When In3Ga2As4Sb [R3m] (-1% biaxial strain in the (0001) plane) is calculated with MACE-MPA-0 (machine-learned potential), the energy relative to the unstrained cell is 1.658 meV/atom and the mean in-plane stress, positive in tension is -0.934 GPa.

We ran evGW0@PBEsol on tetragonal NbIn₂CsTe₄ [I4̄2m, No. 121] and found that its calculated band gap is 2.16 eV.

We ran hybrid DFT (HSE06) on monoclinic AlHgZnKS₄ [C2, No. 5] (remark: doubtful: it includes the strain energy of another functional's geometry) and found that its energy of mixing from KHg2AlS4 and KZn2AlS4 in the I222 structure is 10.32 meV/atom.

We ran DFT (r2SCAN) on tetragonal GeO₂ [I4̄m2, No. 119] and found that its lowest optical phonon at the zone centre (negative if imaginary) is 14.64 cm⁻¹, its mean electronic relative permittivity is 2.498, its long-wavelength refractive index (mean over directions) is 1.580 and its birefringence (extraordinary less ordinary index) is -0.003. In the lab, GeO2 (P42/mnm) shows an electronic permittivity of 4.1 (in the basal plane). In the lab, GeO2 (hexagonal, P3121) shows a size of the birefringence of 0.04. In the lab, GeO2 (quartz, P3121) shows a refractive index of 1.735.